Computed values

Calculations on Cu12Sn2SiGe (Fmm2) with PET-MAD-S 1.6 (machine-learned potential) yield an isotropic aggregate VS of 2.225 km/s and a ΘD (elastic) of 316.0 K.

Calculations on Mg₆S₂Se₃Te (Pm) with r²SCAN yield a cell volume per atom of 26 Å3/atom.

With GGA-PBE, we obtain for IrRu₂NiGe₂(001) surface (P-4m2) (t_film = 18.7 Å) an average nearest-neighbour interatomic distance of 2.498 Å, a distance between the top and bottom atomic planes of the slab of 16.32 Å and a closest atom–atom distance of 2.398 Å.

Calculations on CuInPI(11-20) surface (R3m) (t_film = 18.6 Å) with GGA-PBEsol yield a CBM depth below vacuum of 3.9 eV.

Calculations on Ti substituting for Sb (3-fold site) in a sheet of Sb2S3 (1 in 12) with GGA-PBEsol yield an energy of substitution of -1.9 eV.

Calculations on Ta₆NbC₇ (Immm) with vdW-DF-cx yield an electronic DOS in a window of about ±0.4 eV centered on the Fermi energy of 0.325 states/eV per atom.

With GGA-PBEsol, we obtain for Sn₄GeSeTe₄(11-20) surface (R3m) (t_film = 4.3 Å) a valence band maximum below the vacuum level of 4.5 eV.

With LAK, we obtain for a neutral S-on-Se antisite (next to 3 W) in WHfS2Se2 (P3m1) (24-atom cell, from the pure elements) (remark: doubtful: it includes the strain energy of another functional's geometry) an energy of formation of -0.5 eV.

With GGA-PBEsol, we obtain for a niobium-for-titanium substitution in C54-titanium disilicide (doped with 25% niobium) an electronic DOS in a window of about ±0.4 eV centered on the Fermi energy of 0.285 states/eV per atom.

With GGA-PBE, we obtain for rutile germanium dioxide(100) surface (t_film = 6.7 Å) a calculated electronic band gap of 2.2 eV. As measured, bulk GeO2 (rutile, P42/mnm) has a band gap of 4.68 eV (10 K, optical absorption).

With GGA-PBEsol, we obtain for ThCu2Si2 (P4/nmm) an electronic DOS in a window of about ±0.2 eV centered on the Fermi energy of 0.286 states/eV per atom.

Calculations on Cu₂Al₃(10-11) surface (R-3m) (t_film = 4.9 Å) with r²SCAN yield a WF of 4.3 eV.

Calculations on P substituting for Te in zinc-blende CdTe (F-43m) (1 in 16) with LDA yield an energy of substitution of 1.0 eV.

Calculations on the neutral gallium vacancy (site 1 of 3) in InGa₃Al₂N₆ (P3m1) (36-site supercell) with PBEsol+D3 (remark: doubtful: the moment doesn't fit the electron count, so bands are partly filled on this k-mesh) yield a total spin magnetic moment of the cell of 2.125 μ_B and a maximum site-projected spin moment of 0.723 μ_B.

Calculations on Si₂GeO₆ (C222) with HSE yield a calculated electronic band gap of 6.7 eV.

Calculations on the (010) surface of Li2ZnGeO4 (C2/m) (7.3 Å film) with GGA-PBEsol yield a surface energy σ of 1.3 J/m2.

Calculations on AlInO₃ (R3c) with RPBE (remark: doubtful: it includes the strain energy of another functional's geometry) yield an enthalpy of formation of -2.0 eV per atom.

Calculations on BiSbAs2O8 (Pm) with SevenNet-l3i5 (machine-learned potential) yield a cell volume per atom of 16 Å3/atom.

With GGA-PBE, we obtain for the neutral silicon vacancy (site 2 of 5) in GeSi₇ (C2/m) (32-site supercell) a calculated energy separation between the highest filled and lowest empty states of 0.000 eV.

Calculations on Ga substituting for Al in Nb2CuAl (Pmmm) (under -0.5% of biaxial strain in the (001) plane ({100} on the underlying tetragonal axes), 25% Ga) with GGA-PBEsol yield an a of 2.795 Å, a b-axis length of 4.000 Å, a c of 5.507 Å, a ⟨dNN⟩ (dopant site, 12-fold coordination) of 2.803 Å and a ΔV_atom/V_atom of 0.112 %.

Calculations on Sn substituting for In in InGa3Se3S (P3m1) (1 in 4) with LDA yield a calculated energy separation between the highest filled and lowest empty states of 0.000 eV.

With GGA-PBE, we obtain for FePdSn₃Pb (C2) (remark: doubtful: it includes the strain energy of another functional's geometry) an E_mix (ref. FePdPb₄ and FePdSn₄, both I422) of 17.20 meV/atom.

With PBE+D3(BJ), we obtain for the (001) surface of TeO2 (P43212) (5.6 Å film) a surface energy σ of 1.0 J/m2.

With optB88-vdW, we obtain for a neutral Bi vacancy in BiTaS4 (Cm) (36-atom cell, from the pure elements) (remark: doubtful: it includes the strain energy of another functional's geometry) an energy of formation of 1.7 eV.

Calculations on a two-dimensional structure of TaMoS₂Se₂ (Cm) (1L nanosheet) with LDA (remark: doubtful: it includes the strain energy of another functional's geometry) yield an enthalpy of formation of -0.9 eV per atom.

Calculations on GeIn₂Te₄ (R-3m) with LDA yield a calculated electronic band gap of 0.0 eV.

Calculations on MnP-type zirconium monotelluride with GGA-PBE yield a cell volume per atom of 25 Å3/atom. When it is measured, the volume is 24.20 Å³/atom (293 K, diffraction).

With EAM (force field), we obtain for TiNiCu(110) surface (I4mm) (t_film = 4.3 Å) a surface energy σ of 1.6 J/m2.

With GGA-PBEsol, we obtain for SnSi3 (Fmm2) (remark: doubtful: it includes the strain energy of another functional's geometry) an enthalpy of formation of 0.2 eV per atom.

Calculations on the neutral sodium vacancy in NaLiO (P6₃/mmc) (24-site supercell) with GGA-PBE yield a mean outward NN displacement Δr around the defect of -0.088 Å and a maximum host-atom displacement of 0.258 Å.

With SevenNet-0 (machine-learned potential), we obtain for PtHg₂GaPb₂ (R-3m) (remark: doubtful: it relaxed to a cell whose proportions differ from the given one's by over 8%) an elastic tensor component C44 of 6.91 GPa, a Poisson's ratio (Voigt–Reuss–Hill average) of 0.420, a polycrystalline longitudinal sound velocity of 1.982 km/s, an isotropic aggregate VS of 0.734 km/s and a ΘD (elastic) of 83.02 K.

Calculations on a neutral tin antisite on the sulfur site (site 1 of 2) in SnPtS₂Se₂ (P3m1) (supercell size: 24 atoms, reference: pure elements) with MACE-MPA-0+D3(BJ) (machine-learned potential) yield an energy of formation of 1.7 eV.